Pb4Cd2Se5Te (P-3m1)
functional: DFT-HSE06
cell parameter a: 4.295 Å
lattice parameter c: 21.01 Å
calculated density: 7.796 g/cm³
average nearest-neighbor distance ⟨d_NN⟩: 3.011 Å
shortest Te–X distance (X in the first shell): 3.032 Å
longest Te–X distance (X = first-shell neighbor): 3.032 Å

MoP2 (C2/m), at 12 GPa
functional: DFT-r2SCAN
cell parameter a: 8.336 Å
lattice parameter b: 3.091 Å
lattice parameter c: 7.379 Å
calculated density: 6.326 g/cm³
average nearest-neighbor distance ⟨d_NN⟩: 2.350 Å
shortest P–X distance (X in the first shell): 2.153 Å
observed: MoP2 (C2/m): c = 7.472 Å (X-ray diffraction, on the paper's own axes)

InGa3P2Sb2 (P3m1), biaxially strained by +1.5% in the (0001) plane
functional: DFT-r2SCAN
cell parameter a: 4.231 Å
lattice parameter c: 13.67 Å
calculated density: 4.932 g/cm³
average nearest-neighbor distance ⟨d_NN⟩: 2.530 Å
shortest In–X distance (X in the first shell): 2.576 Å
longest In–X distance (X = first-shell neighbor): 2.584 Å

MoCr8 (I4/mmm)
functional: DFT-r2SCAN
cell parameter a: 8.614 Å
lattice parameter c: 2.876 Å
calculated density: 7.969 g/cm³
average nearest-neighbor distance ⟨d_NN⟩: 2.436 Å

BaMgS2 (Pmmn)
functional: DFT-HSE06
cell parameter a: 4.237 Å
lattice parameter b: 5.045 Å
lattice parameter c: 9.496 Å
calculated density: 3.694 g/cm³
average nearest-neighbor distance ⟨d_NN⟩: 2.644 Å
mean nearest-neighbour (NN) separation for sulfur: 2.502 Å

SrCaRu2SiGe (P4mm)
functional: DFT-r2SCAN
cell parameter a: 4.315 Å
lattice parameter c: 6.955 Å
calculated density: 5.522 g/cm³
average nearest-neighbor distance ⟨d_NN⟩: 2.637 Å
average distance d_avg from Ge to the 4 nearest atoms: 2.494 Å
average distance d_avg from Si to the 4 nearest atoms: 2.392 Å

ordered In0.5Ga0.5S (I4/mcm)
functional: DFT-r2SCAN
cell parameter a: 7.891 Å
lattice parameter c: 5.909 Å
calculated density: 4.489 g/cm³
average nearest-neighbor distance ⟨d_NN⟩: 2.451 Å

Sn2SSeTe2 (P3m1), biaxially strained by -2% in the (0001) plane
functional: r2SCAN+D3(BJ)
cell parameter a: 3.861 Å
lattice parameter c: 12.80 Å
calculated density: 6.065 g/cm³
average nearest-neighbor distance ⟨d_NN⟩: 2.754 Å
shortest S–X distance (X in the first shell): 2.645 Å
longest S–X distance (X = first-shell neighbor): 2.645 Å

Cd2Hg4STe5 (P3m1), +0.5% uniaxial strain parallel to [1-100]
functional: DFT-r2SCAN
cell parameter a: 4.587 Å
lattice parameter c: 22.34 Å
calculated density: 6.949 g/cm³
average nearest-neighbor distance ⟨d_NN⟩: 2.768 Å
shortest S–X distance (X in the first shell): 2.538 Å
longest S–X distance (X = first-shell neighbor): 2.726 Å

InBiSb2O6 (Pc)
functional: DFT-r2SCAN
remark: doubtful: two programs disagree under PBEsol
cell parameter a: 5.488 Å

ScNi5 (F-43m)
functional: DFT-r2SCAN
cell parameter a: 6.611 Å
calculated density: 7.780 g/cm³
average nearest-neighbor distance ⟨d_NN⟩: 2.459 Å
shortest Sc–X distance (X in the first shell): 2.743 Å
longest Sc–X distance (X = first-shell neighbor): 2.863 Å

ordered NbW0.25Mo0.75 (P4/mmm)
functional: DFT-r2SCAN
cell parameter a: 3.218 Å
lattice parameter c: 12.92 Å
calculated density: 10.47 g/cm³
average nearest-neighbor distance ⟨d_NN⟩: 2.788 Å

stannite Cu2MnSnS4 (I-42m), +1.5% biaxial strain in the (110) plane
functional: DFT-r2SCAN
cell parameter a: 5.493 Å
lattice parameter c: 10.96 Å
calculated density: 4.307 g/cm³
average nearest-neighbor distance ⟨d_NN⟩: 2.347 Å
shortest Cu–X distance (X in the first shell): 2.316 Å
longest Cu–X distance (X = first-shell neighbor): 2.322 Å
observed: unstrained Cu2MnSnS4 (tetragonal, I-42m): a = 5.52 Å, density 4.343 g/cm³ (X-ray density)

zinc-blende InP
functional: DFT-r2SCAN
cell parameter a: 5.907 Å
calculated density: 4.699 g/cm³
average nearest-neighbor distance ⟨d_NN⟩: 2.558 Å
average distance d_avg from P to the 4 nearest atoms: 2.558 Å
observed: a = 5.87 Å (300 K), density 4.78 g/cm³ (single crystal, 298 K)

PoGa2S4 (I4/m), biaxially strained by +3.6% in the (001) plane
functional: DFT-r2SCAN
cell parameter a: 7.794 Å
lattice parameter c: 6.118 Å
calculated density: 4.259 g/cm³
average nearest-neighbor distance ⟨d_NN⟩: 2.367 Å
shortest S–X distance (X in the first shell): 2.298 Å
longest S–X distance (X = first-shell neighbor): 2.298 Å

YAg (Pm-3m)
functional: DFT-PBEsol
cell parameter a: 3.581 Å
calculated density: 7.114 g/cm³
average nearest-neighbor distance ⟨d_NN⟩: 3.101 Å
average distance d_avg from Ag to the 8 nearest atoms: 3.101 Å
observed: a = 3.62 Å (CsCl type, 298 K)